Calculated properties

r²SCAN gives Mg2ZnCoF8 in P-1 a mean distance from Zn to its 6 nearest neighbours of 2.035 Å.
PET-OMat-S (machine-learned potential) predicts that ordered In0.4Ga0.6As0.6Sb0.4 in Cm has a shear modulus (Hill average) of 27.28 GPa, a Young's modulus (Hill average) of 68.76 GPa, a Poisson's ratio (Hill average) of 0.260, a Vickers hardness (empirical estimate) of 4.119 GPa, a longitudinal speed of sound in a polycrystal of 3.990 km/s and a transverse speed of sound in a polycrystal of 2.272 km/s.
PET-OMAD-S (machine-learned potential) gives Ru2Ir3Zn in P4/mmm (remark: without LO-TO splitting) a highest zone-center phonon frequency of 249 cm-1.
r²SCAN gives Ru_Fe (site 2 of 2) in LiFeO3 in P1 (1 in every 6 substituted) (remark: not the ground state) a lattice constant a of 4.798 Å, a lattice constant b of 4.864 Å, a lattice constant c of 5.111 Å, a mean distance from the doped site to its 6 nearest neighbours of 1.915 Å and a change in volume per atom of 2.900 %.
r²SCAN predicts that the (101) surface of Ti4NbGe3 in I4/mcm (9.0 Å film) has a mean distance to the nearest neighbour of 2.608 Å, a distance between the film's outermost nuclei of 7.797 Å and a shortest distance between two atoms of 2.557 Å.
TASK predicts that S substituting for P (site 5 of 5) in Ba2P7I in P21/m (1 in 28) (remark: doubtful) has a computed widest gap near the Fermi level of 1.187 eV.
SevenNet-0 (machine-learned potential) predicts that O_N (next to 1 Hf, 3 Nb and 2 Zr) in ordered Hf0.5Zr0.5NbN2 in P-1 (1 in every 16 substituted) has a substitution energy of -0.63 eV.
GGA-PBEsol predicts that the YNiGe2(001) surface in Cmcm (film 8.3 angstroms in thickness) has a work function of 4.14 eV.
LDA gives In_Ca in CaBiO2I in I4mm (1 in every 5 substituted) (remark: doubtful: it includes the strain energy of another functional's geometry) a substitution energy of 4.56 eV.
GGA-PBEsol gives the V4ZnAlC2(11-20) surface in P-6m2 (film 7.2 angstroms in thickness) a surface energy of 3.08 J/m2.
TASK gives Ga_Co (site 1 of 3) in Ru2RhCo3Al6 in P1 (1 in every 9 substituted) a spin polarisation near the Fermi level of 2.57 %, a net spin moment of the cell of 1.216 μB and a largest spin moment on one atom of 0.574 μB.
r²SCAN gives As_O (5-fold site) in orthorhombic LaVO3 (1 in every 24 substituted) (remark: not the ground state) a density of states within about 0.4 eV of the Fermi level of 0.237 states/eV per atom, a spin polarisation near the Fermi level of 99.90 %, a net spin moment of the cell of 15 μB and a largest spin moment on one atom of 1.596 μB.
PET-OMat-S (machine-learned potential) gives Ca4FeNi2C5 in C2/m (remark: not the ground state) a shear modulus (Hill average) of 32.44 GPa, a Young's modulus (Hill average) of 85.08 GPa, a Poisson's ratio (Hill average) of 0.311, a longitudinal speed of sound in a polycrystal of 5.883 km/s, a transverse speed of sound in a polycrystal of 3.079 km/s and an elastic Debye temperature of 407.7 K.
HSE06 gives Ba2Au3Sn4As in P-4m2 a density of states within about 0.4 eV of the Fermi level of 0.339 states/eV per atom.
PET-MAD-S 1.6 (machine-learned potential) predicts that the Nb3V4Sn2(11-20) surface in P-3m1 (film 6.7 angstroms in thickness) has a surface energy of 2.14 J/m2.
HISS predicts that Si substituting for Ge (site 1 of 2) in CdSnGe2O7 in Imma (1 in 8) has a computed widest gap near the Fermi level of 3.973 eV and a computed gap between filled and empty levels of 3.973 eV.
optB88-vdW gives the ordered Ba0.75Ca0.25(110) surface in P4/mmm (film 6.8 angstroms in thickness) a density of states within about 0.2 eV of the Fermi level of 1.495 states/eV per atom.
HISS predicts that V_Al⁰ (14-fold site) in ScFe4Al8 in I4/mmm (supercell size: 26 atoms) has a density of states within about 0.4 eV of the Fermi level of 0.293 states/eV per atom, a spin polarisation near the Fermi level of -13.49 %, a net spin moment of the cell of 19.31 μB and a largest spin moment on one atom of 2.725 μB.
r²SCAN+D4 gives the BaGaAlTe4(100) surface in P4/nbm (film 16.8 angstroms in thickness) an ionization energy of 5.68 eV.
HSE06 predicts that Ba3SiO in Imma has a computed widest gap near the Fermi level of 0.369 eV and a computed gap between filled and empty levels of 0.369 eV. Experimentally, Ba3SiO (orthorhombic inverse perovskite, Pnma) has a band gap of 0.62 eV (ceramic, 300 K, diffuse reflectance).
r²SCAN gives the V3W3Mo2(010) surface in Immm (film 10.9 angstroms in thickness) a density of states within about 0.2 eV of the Fermi level of 0.711 states/eV per atom.
GGA-PBEsol predicts that YBiSe in P4/nmm has an elastic constant C44 of 26.33 GPa, a Poisson's ratio (Hill average) of 0.273, a longitudinal speed of sound in a polycrystal of 3.857 km/s, a transverse speed of sound in a polycrystal of 2.156 km/s and an elastic Debye temperature of 240.9 K.
rVV10 predicts that an atomically thin sheet of AsSe2 in C2 (2L) has a computed smallest direct gap of 1.228 eV.
HSE06 gives the (010) surface of Cd2SeTe in Pmc21 (7.7 Å film) an electron affinity of 3.98 eV.
HSE06 gives Rb4IrO4 in C2/m a computed widest gap near the Fermi level of 2.251 eV, a computed gap between filled and empty levels of 2.251 eV and a largest spin moment on one atom of 1.438 μB.
r²SCAN gives CsHSe in R3m a lattice constant a of 5.708 Å and a lattice constant c of 10.91 Å.
GGA-PBEsol predicts that Ti6Fe2Co3Ir in I4mm has a volume of 13.0 Å³/atom.
r²SCAN predicts that PdCu2Zn3 in P4/mmm has a volume of 13.0 Å³/atom.
N12 gives Mn2FeCoAl2 in P4mm a volume of 11.3 Å³/atom.
GGA-PBEsol predicts that L12 Cu3Zn has a volume of 11.8 Å³/atom.
r²SCAN gives Zn substituting for Ca in CaTeO4 in Pbcn (1 in 8) a lattice constant a of 5.157 Å, a lattice constant b of 12.59 Å, a lattice constant c of 5.003 Å, a mean distance from the doped site to its 6 nearest neighbours of 2.244 Å and a change in volume per atom of -2.270 %.
GGA-PBEsol gives the ordered In0.2Ga0.8As0.2Sb0.8(010) surface in Cm (film 8.6 angstroms in thickness) a surface energy of 0.50 J/m2.